Computed values

According to HSE06@PBE, LiPSe<sub>2</sub> (No. 9) (+2.4% biaxial strain in the (100) plane) has a theoretical direct band gap of 1.894 eV.
When CdZn3O4 (alloy, P63mc) is measured, the band gap is 2.46 eV (film, near-band-edge luminescence). According to HSE06@PBE, CdZn3O4 (P-43m) has a theoretical direct band gap of 1.935 eV.